Simulation summary

DFT-PBEsol run on cesium dihydrogen phosphate (CsH2PO4) (P21, #4), -0.8% (001) biaxial strain finished: unit cell dimension a = 4.835 angstrom, unit-cell edge length b = 6.216 angstrom, c = 7.875 angstrom, mass density = 3.337 g/cc, mean nearest-neighbor separation = 1.454 angstrom, shortest P–X distance (X in the first shell) = 1.516 angstrom [experiment: CsH2PO4 (P21): a = 7.904, b = 6.316, c = 4.895 Å (on the paper's own axes); unstrained CsH2PO4 (monoclinic, P21/m): density = 3.2 g/cm³]